Simulation summary

RuRh₂Ga₃ (P3̄m1, trigonal)
functional: r2SCAN meta-GGA
volume: 13.5 Å³ per atom

Y₈GeP₃Te₃ (R3̄m, rhombohedral)
functional: r²SCAN+rVV10
volume: 27.0 Å³ per atom

TaNbGa2 (Pmc21)
functional: r2SCAN meta-GGA
volume: 16.4 Å³ per atom

Ca2MgZn3Sn4 (P-4m2)
functional: r2SCAN meta-GGA
volume: 24.1 Å³ per atom

CH₄N₈O₄ (Pc, monoclinic)
functional: r²SCAN+rVV10
volume: 9.7 Å³ per atom
experimental value: volume = 10.11 Å³/atom (200 K, diffraction)

ScNiGe₃ (Cmmm, orthorhombic)
functional: r2SCAN meta-GGA
volume: 16.8 Å³ per atom

CuV₂Te₄ (Pm, monoclinic)
functional: r2SCAN meta-GGA
volume: 25.1 Å³ per atom

Ag₂Sc₂US₆ (C2/m, monoclinic)
functional: r2SCAN meta-GGA
volume: 23.0 Å³ per atom